Task: estimate the HSE06 hybrid DFT result for Cs4Be2SnGeTe8 (space group F222).
Answer: computed direct band gap 1.84 eV and computed band-gap energy (incl. SOC) 1.57 eV

Q: What does HSE06 hybrid DFT give for GaSiAsSe (space group #164)?
A: The computed direct band gap is 1.59 eV.

Q: What does HSE06 hybrid DFT give for Be5Si2N6 (space group Cm)?
A: The computed direct band gap is 6.04 eV, the ρ is 3.07 g/cc and the energy relative to the most stable decomposition products is 42 meV/atom.

Task: estimate the HSE06 hybrid DFT result for SiO2 (space group #12).
Answer: computed direct band gap 8.47 eV
Experiment gives SiO2 (P42/mnm) an optical gap of 8.75 eV (single crystal, 290 K, optical absorption threshold).

Q: What does HSE06 hybrid DFT give for SrLaZrTaO4N2 (space group #7)?
A: The computed direct band gap is 2.44 eV, the computed band-gap energy (incl. SOC) is 2.33 eV, the ρ is 7.28 g/cc and the energy relative to the most stable decomposition products is 18 meV/atom.

Task: estimate the HSE06 hybrid DFT result for Si2Te3 (space group #147).
Answer: computed direct band gap 2.74 eV, ρ 3.56 g/cc and energy relative to the most stable decomposition products -39 meV/atom
Experimentally, Si2Te3 (hexagonal, P-31c) has a band gap of 1.89 eV and a density of 4.5 g/cm³.

Task: estimate the HSE06 hybrid DFT result for CuTa3O8 (space group #2).
Answer: computed direct band gap 1.98 eV

Task: estimate the HSE06 hybrid DFT result for diamond cubic Si (space group #227).
Answer: computed direct band gap 3.31 eV
Experimentally, it has a smallest direct gap of 3.4 eV (300 K).

Q: What does HSE06 hybrid DFT give for KSi2As3 (space group #15)?
A: The computed direct band gap is 1.57 eV.

Task: estimate the HSE06 hybrid DFT result for Rb6PdGe2S8 (space group #2).
Answer: computed direct band gap 3.00 eV and computed band-gap energy (incl. SOC) 3.00 eV

Q: What does HSE06 hybrid DFT give for Na2SnS3 (space group #12)?
A: The computed direct band gap is 2.71 eV.

Task: estimate the HSE06 hybrid DFT result for NaInSn3Ge2 (space group C2).
Answer: computed direct band gap 0.83 eV

Task: estimate the r2SCANh result for monoclinic SrNb2O6.
Answer: computed direct band gap 4.39 eV, computed band-gap energy (incl. SOC) 4.39 eV, ρ 5.17 g/cc and energy relative to the most stable decomposition products -33 meV/atom
Experiment gives it a band gap of 4.18 eV (powder, UV-vis diffuse reflectance absorption edge) and a density of 5.11 g/cm³ (monoclinic, 298 K).

Q: What does r2SCAN meta-GGA give for Mg2Ti3Rh2AuIn3 (space group #119)?
A: The computed direct band gap is 0.61 eV and the computed band-gap energy (incl. SOC) is 0.36 eV.

Q: What does HSE06 hybrid DFT give for KNbO2 (space group #194)?
A: The computed direct band gap is 2.28 eV and the computed band-gap energy (incl. SOC) is 1.88 eV.

Q: What does HSE06 hybrid DFT give for Ag6PbSnGe6Si2P12 (space group #8)?
A: The computed direct band gap is 0.86 eV.

Q: What does HSE06 hybrid DFT give for Ag2S (space group #224)?
A: The computed direct band gap is 2.73 eV and the computed band-gap energy (incl. SOC) is 2.62 eV.
In experiments on Ag2S (P21/c), the band gap is 0.9 eV (300 K) and the band gap is 1.0 eV (300 K).

Task: estimate the HSE06 hybrid DFT result for Li3AuCdAlAs3 (space group #20).
Answer: computed direct band gap 0.77 eV, ρ 5.74 g/cc and energy relative to the most stable decomposition products 33 meV/atom

Q: What does HSE06 hybrid DFT give for CoAu2AlO4 (space group #166)?
A: The computed direct band gap is 2.40 eV and the computed band-gap energy (incl. SOC) is 1.57 eV.

Q: What does HSE06 hybrid DFT give for ReAl2Si (space group #136)?
A: The computed direct band gap is 1.07 eV.

Q: What does HSE06 hybrid DFT give for alpha-TeO2 (space group #92)?
A: The computed direct band gap is 4.22 eV.
In experiments on TeO2 (P41212), the smallest direct gap is 3.79 eV (alpha-TeO2 (paratellurite), powder, diffuse reflectance spectroscopy).

Q: What does HSE06+D3 give for TcH8As4O16 (space group #2)?
A: The computed direct band gap is 3.40 eV, the ρ is 3.50 g/cc and the energy relative to the most stable decomposition products is 31 meV/atom.

Q: What does HSE06 hybrid DFT give for Zn7Al2O14H14Br6F4 (space group #2)?
A: The computed direct band gap is 2.86 eV and the computed band-gap energy (incl. SOC) is 2.75 eV.

Task: estimate the r2SCAN meta-GGA result for Te2SeO7 (space group #31).
Answer: computed direct band gap 3.73 eV